Simulation summary

With r²SCAN, we obtain for Ca2Ta6C7 (P-3m1, trigonal) an incompressibility of 173 GPa. With r²SCAN, we obtain for wurtzite MgTe a density of 3.73 g/cm3, an energy above the convex hull of competing phases of -526 meV/atom and an E_coh per atom of 3.05 eV atom⁻¹. Experimentally, it has a density of 3.81 g/cm³ (β, wurtzite). Experimentally, MgTe (phase not stated) has a cohesive energy of 132 kcal/mol (four-coordinate structure). With r²SCAN, we obtain for Lu2Ti2O5Se2 (I4/mmm, tetragonal) a surface energy for the energetically favored orientation and termination of 0.09 J m⁻². Calculations on CaGe2O5 (Pbam) with HSE06 (on a learned potential's structures, which DFT didn't relax again where its forces were small, with any size correction from that potential's own relaxations, and in HSE06's lattice) yield a HSE06-calculated migration energy Em of H_i along the easiest route of 0.57 eV. Calculations on Sr3Ni2O6 (R-3c, rhombohedral) with r²SCAN yield a density of 5.67 g/cm3, an energy above the convex hull of competing phases of 1 meV/atom and an E_coh per atom of 5.09 eV atom⁻¹. Calculations on the (0001) surface of CsZn2AlTe4 (P3221) with HSE06, as a correction to r2SCAN+rVV10 yield an E_vac − E_VBM (HSE06) of 4.74 eV and an electron affinity χ of the lowest-energy surface calculated with HSE06 of 2.63 eV. Calculations on GaAlS3 (P31c, trigonal) with HSE06 yield a calculated Eg (direct) of 3.28 eV. With HSE06, we obtain for BaPb2As2 (R-3m) an isolated monolayer bandgap (HSE06) of 1.02 eV. With r²SCAN, we obtain for TlFe7Sc15GeS32 (Cm) a net magnetization of 0.07 μB per atom. With HSE06, we obtain for GaO(OH) (R3m) a calculated Eg (direct) of 5.86 eV. In the lab, GaO(OH) (Pnma) shows a band gap of 4.9 eV (nanostructure, UV-vis absorption). With r2SCAN+rVV10, we obtain for K6Ga13Ge13As8 (F-43m, cubic) an average volume per atom of 23.3 Å^3/atom. Calculations on ScVGa4 (I-4m2, tetragonal) with r²SCAN yield an enthalpy of formation of -0.37 eV atom⁻¹. Calculations on NbO(AsO4) (Pnma) with r²SCAN yield an incompressibility of 117 GPa. Calculations on ScGa2As2Te2 (P-3m1, trigonal) with r2SCAN+rVV10 yield an enthalpy of formation of -0.56 eV atom⁻¹. With r²SCAN, we obtain for Cs2Hg3C22 (Cmcm, orthorhombic) an enthalpy of formation of -0.04 eV atom⁻¹. Calculations on the (111) surface of CaPt2Sn3 (Pn-3m) (slab: large) with the study of adsorption in BEEF-vdW (on RPBE's structures) yield a Bayesian error estimate σ for the adsorption energy of oxygen (BEEF-vdW) of 0.37 eV, a standard deviation σ_BEEF of the binding energy of adsorbed CO of 0.20 eV and a BEEF-vdW ensemble spread of the difference between the O* and CO* binding energies of 0.52 eV. Calculations on O as a dilute alloying solute in Ta3Nb4C7 (P6_3/m, hexagonal) with r²SCAN yield a solution energy of O on the C site of -2.80 eV, a solution energy of O on the C site at saturation of 0.94 eV and a volume change per O atom substituting for C of 0.6 Å3. With r²SCAN, we obtain for ZnWO4(110) surface (F-43m, cubic) an ionisation energy of 8.37 eV. Calculations on PbSnCl2F4 (Cm) with r2SCAN+rVV10 yield a calculated electronic band gap of 4.04 eV. With vdW-DF-cx, we obtain for As3Se2 (R-3m, rhombohedral) a density of 5.90 g/cm3, an energy above the convex hull of competing phases of 44 meV/atom and a total density of states (TDOS) at EF of 0.45 per eV per atom. With HSE06, we obtain for GdAg14Cd6InSn6Te14Se14 (P1, triclinic) a calculated electronic band gap of 0.47 eV. Calculations on Cs2NaTaTe4 (C2/c) with r2SCAN+rVV10 yield an average volume per atom of 43.6 Å^3/atom. Calculations on Ti3Ni4Si4(121) surface (Immm, orthorhombic) (without spin polarization) with r²SCAN yield a surface energy of 1.97 J m⁻². Calculations on ScPb (I41/amd) with r²SCAN yield a density of 8.63 g/cm3, an energy above the convex hull of competing phases of -2 meV/atom, an E_coh per atom of 3.94 eV atom⁻¹ and a total density of states (TDOS) at EF of 0.32 per eV per atom. With r2SCAN+U, we obtain for BaMnF4 (Cmc2_1, orthorhombic) a net magnetization of 0.00 μB per atom. Calculations on BiMg8RhSn14O40 (Pm, monoclinic) with HSE06 yield a calculated electronic band gap of 1.48 eV. Calculations on La4Ti3O12 (P-1) with HSE06 yield a calculated Eg (direct) of 4.52 eV. Experimentally, La4Ti3O12 (R-3) has a band gap of 3.95 eV (powder, diffuse reflectance onset). Calculations on Li2MgFe2Ti5N10 (Cm, monoclinic) with r²SCAN yield a G-modulus of 143 GPa and an E-modulus of 348 GPa. With r2SCAN+rVV10, we obtain for Cs4PdTe2Br2 (Cmmm, orthorhombic) an incompressibility of 20 GPa. With r2SCAN+rVV10, we obtain for Ta4SeS7 (P-3m1) a G-modulus of 34 GPa and an E-modulus of 84 GPa. Calculations on Ac3FeAl2O9 (P-3m1) with r2SCAN+U yield a density of 8.71 g/cm3 and an energy above the convex hull of competing phases of 9 meV/atom. With r²SCAN, we obtain for Y7ThN8 (P4/mmm, tetragonal) an enthalpy of formation of -1.94 eV atom⁻¹.